DFT results

| formula | symmetry | system | functional | remark | result | measured |
|---|---|---|---|---|---|---|
| rock salt HfC | Fm-3m | - | PBE | - | DOS near E_F (about ±0.2 eV) 0.141 states/eV per atom; arithmetic mean of the Voigt and Reuss shear moduli 187.1 GPa; modulus of elasticity (Hill average) 445.4 GPa; C11 509.6 GPa; C12 105.2 GPa; C44 177.6 GPa | shear modulus = 179 GPa (rock salt), Young's modulus = 430 GPa, C11 = 500 GPa, C12 = 114 GPa (B1 NaCl, 298 K), C44 = 180 GPa |
| NbMo3 | Cmmm | -1% uniaxial strain along [010] | optB88-vdW | - | DOS near E_F (about ±0.2 eV) 0.534 states/eV per atom; mean Fermi speed 7.017 10⁵ m/s; E(ε) − E(0) 1.354 meV atom⁻¹; stress along the uniaxial loading direction (positive for tension) -2.690 GPa | - |
| Ru7Co | Amm2 | -1% uniaxial strain along [001] | LDA | - | DOS near E_F (about ±0.2 eV) 0.940 states/eV per atom | - |
| CoNiGeSi | Pm | +4.5% shear strain between [001] and [010] | PBEsol | - | DOS near E_F (about ±0.2 eV) 0.381 states/eV per atom; E(ε) − E(0) 8.099 meV atom⁻¹; shear stress τ 4.698 GPa | - |
| NbNiSi | F-43m | - | WC | - | DOS near E_F (about ±0.2 eV) 0.923 states/eV per atom; mean Fermi speed 3.151 10⁵ m/s | - |
| CoAg | P4/mmm | - | SCAN | - | DOS near E_F (about ±0.2 eV) 0.384 states/eV per atom; near-E_F spin polarization -37.13 %; largest atomic spin magnetic moment 2.011 μB | - |
| MnFe3B4 | Pm | - | PBEsol | - | DOS near E_F (about ±0.2 eV) 0.611 states/eV per atom; near-E_F spin polarization -68.59 %; largest atomic spin magnetic moment 1.589 μB | - |
| L11 NiCu | - | at 4.5 GPa | r²SCAN+rVV10 | doubtful | DOS near E_F (about ±0.2 eV) 0.766 states/eV per atom | - |
| ZrSnSe4 | - | sheet, +1.2% uniaxial strain in its plane, at right angles to a shortest lattice vector | PBE | - | DOS near E_F (about ±0.2 eV) 0.203 states/eV per atom; E(ε) − E(0) 0.706 meV atom⁻¹; 2D uniaxial stress σ (positive in tension) 0.447 N/m | - |
| AuAg2Sn2 | Aea2 | - | PBEsol | - | DOS near E_F (about ±0.2 eV) 0.299 states/eV per atom | - |
| C16 Zr2Ni | - | - | r2SCAN | - | DOS near E_F (about ±0.2 eV) 0.942 states/eV per atom | - |
| CrSi | P2_13 | +2% biaxial strain in the (001) plane | PBE | - | DOS near E_F (about ±0.2 eV) 1.119 states/eV per atom | - |
| NiAsS3 | C2/m | - | PBE | - | DOS near E_F (about ±0.2 eV) 0.534 states/eV per atom | - |
| GeSiCSn | R3m | +2% uniaxial strain along [0001], other dimensions held | LDA | - | DOS near E_F (about ±0.2 eV) 0.045 states/eV per atom; E(ε) − E(0) 5.213 meV atom⁻¹; stress along the uniaxial loading direction (positive for tension) 4.584 GPa | - |
| Ti3Hf2C2N3 | Imm2 | -1% biaxial strain in the (001) plane | PBE | - | DOS near E_F (about ±0.2 eV) 0.350 states/eV per atom; E(ε) − E(0) 4.070 meV atom⁻¹; average in-plane stress (σ_xx + σ_yy)/2 (tensile > 0) -5.784 GPa | - |
| Ga2AlN2Sb | P3m1 | - | PBEsol | - | DOS near E_F (about ±0.2 eV) 0.204 states/eV per atom | - |
| LiYZnP2 | Pmmm | - | PBE | - | DOS near E_F (about ±0.2 eV) 0.220 states/eV per atom | - |
| Co2Au2In3Al3 | Pm | -2.4% biaxial strain in the (001) plane | LDA | doubtful | DOS near E_F (about ±0.2 eV) 0.349 states/eV per atom | - |
| TaAl3 | I4/mmm | on the lattice of VAl3 | LDA | - | DOS near E_F (about ±0.2 eV) 0.138 states/eV per atom | - |
| RhCuAl | P3m1 | at 9 GPa | PBEsol+SOC | - | DOS near E_F (about ±0.2 eV) 0.440 states/eV per atom; mean Fermi speed 5.635 10⁵ m/s | - |
| ordered GaAs0.25Sb0.75 | R3m | on the lattice of In4AsSb3 | PBE | doubtful | DOS near E_F (about ±0.2 eV) 0.096 states/eV per atom | - |
| Mo | Im-3m | - | WC | - | DOS near E_F (about ±0.2 eV) 0.626 states/eV per atom; mean Fermi speed 7.834 10⁵ m/s | - |
| rock salt LaSe | Fm-3m | - | r2SCAN | - | DOS near E_F (about ±0.2 eV) 0.592 states/eV per atom; mean Fermi speed 7.020 10⁵ m/s; arithmetic mean of the Voigt and Reuss shear moduli 34.55 GPa; modulus of elasticity (Hill average) 90.02 GPa; C11 182.9 GPa; C12 22.68 GPa | - |
| ε-Ag3Sn | - | - | revTPSS | doubtful: the k-mesh, or the interpolation on it, may be too coarse | DOS near E_F (about ±0.2 eV) 0.256 states/eV per atom | - |